Calculated properties

Compound  Symmetry  System  measured  Functional  Remark  Static relative permittivity
CuAu-ordered GaAlN2  -  (110) biaxial strain, ε = +3%  -  GGA-PBEsol  -  9.8
willemite-II Si3N4  #220  strained +3.38% in shear between [001] and [110]  unstrained Si3N4 (amorphous): static permittivity 7.4 (293 K)  GGA-PBE  -  9.4
InAl2GaO6 (indium aluminum gallium oxide)  #146  (0001) plane strained biaxially by +3%, remaining dimensions unchanged  -  GGA-PBE  -  16.8
BaSrO2  R-3m  -3% biaxial strain in the (0001) plane  -  GGA-PBE  doubtful  29.2
SrHgPBr  #25  uniaxial [010] strain of -2%  -  PBE+D3(BJ)  doubtful  13.0
WMoSe4 (tungsten molybdenum selenide)  #187  (0001) biaxial strain, ε = -1.2%  -  PBE+D3(BJ)  -  14.0
antifluorite K2Se  -  -  -  GGA-PBE  -  6.2
cotunnite SrF2  -  strained +1.2% in shear between [001] and [010]  SrF2 (Fm-3m): static permittivity 6.46 (at 300 K, by the method of substitution, on single crystals)  GGA-PBE  -  11.3
HfGeO4  #113  (001) biaxial strain, ε = -1.2%  -  GGA-PBEsol  -  26.8
rhombohedral LaAlO3  R-3c  +2% biaxial strain in the (11-20) plane  unstrained LaAlO3 (perovskite, R-3c): static permittivity 23 (ceramic, at microwave frequency)  GGA-PBEsol  -  30.0
MgZnO2 (magnesium zinc oxide)  #187  -  -  GGA-PBEsol  -  11.4
zinc blende AlAs  #216  uniaxial [001] strain of +1.5%  unstrained AlAs (zincblende, F-43m): static permittivity 10.06  PBE+D3(BJ)  -  11.3